{"compound": "orthorhombic Au2Na4PSb", "space_group": "Amm2, #38", "method": "r2SCAN", "volume [Å^3/atom]": 23.6}
{"compound": "Al2PSb", "space_group": "P3m1", "system": "-3% uniaxial strain along [11-20]", "method": "PBEsol", "volume [Å^3/atom]": 24.2}
{"compound": "CdZn3S3Te", "space_group": "Cm", "system": "-1.5% uniaxial strain along [100]", "method": "Stillinger-Weber (force field)", "volume [Å^3/atom]": 23.0}
{"compound": "tetragonal Ga2Se2Te", "space_group": "I41md, #109", "method": "r2SCAN", "volume [Å^3/atom]": 29.2, "observed": "volume = 28.26 Å³/atom (diffraction)"}
{"compound": "1T-TiTe2", "space_group": "P-3m1, #164", "system": "on the lattice of TaTe2", "method": "LDA (VWN)", "density of electronic states g(E) within roughly 0.2 eV on either side of the Fermi level [states/eV per atom]": 0.531, "average Fermi velocity [10⁵ m/s]": 4.001}
{"compound": "zinc-blende SiGe", "space_group": "F-43m, #216", "method": "LDA", "volume [Å^3/atom]": 20.8}
{"compound": "orthorhombic Ru4ZrTi3", "space_group": "Pmmm, #47", "method": "r2SCAN", "volume [Å^3/atom]": 15.2}
{"compound": "cubic Laves phase Cr2Ta", "method": "GAM", "lowest Γ-point phonon frequency excluding acoustic modes (imaginary reported as negative) [cm^-1]": 161.5}